Simulation summary

Compound	Space group	System	Functional	Remark	Result	experiment
Al3N2P	P31m	-	DFT-PBEsol	-	bulk modulus 142 GPa	-
PbTe	P4_2/mnm	on the lattice of HgTe	PET-MAD-S 1.6+D3(BJ) (machine-learned potential)	without LO-TO splitting	highest zone-center phonon frequency 184 cm-1	unstrained PbTe (Fm-3m): highest zone-centre phonon 31.69 cm⁻¹ (300 K, zone-centre TO phonon)
PtRu3	Pm-3m	-	DFT (LDA)	-	volume 13.5 Å³/atom	-
LiN2Ta	I-42d	on the lattice of LiVN2	SOGGA11	-	mean electronic relative permittivity 6.604; long-wavelength refractive index (mean over directions) 2.570; birefringence (extraordinary less ordinary index) 0.147	-
Na2CuGaF6	C2/m	-	DFT-PBEsol	without LO-TO splitting	highest zone-center phonon frequency 573 cm-1	-
InN2Sc	Pmn2_1	-	DFT (LDA)	-	volume 14.4 Å³/atom	-
PtRh3Sr2	R-3m	-	DFT-HSE06	-	bulk modulus 121 GPa	-
Cd4PbSeTe4	I4/mmm	-	DFT-r2SCAN	-	density of states within about 0.2 eV of the Fermi level 0.295 states/eV per atom	-
Ti4WCo3	P4/mmm	-	DFT (LDA)	-	volume 13.0 Å³/atom	-
AgLuOS	Cmme	on the lattice of LuAuOS	DFT-PBEsol	without LO-TO splitting	highest zone-center phonon frequency 525 cm-1	-
Co2Ge2Si	P-3m1	-	DFT-r2SCAN	-	lowest optical phonon at the zone centre (negative if imaginary) 147.1 cm⁻¹	-
Al6FeMn3Ni2	Cmmm	-	PBEsol+DMFT	-	calculated band gap 0.00 eV	-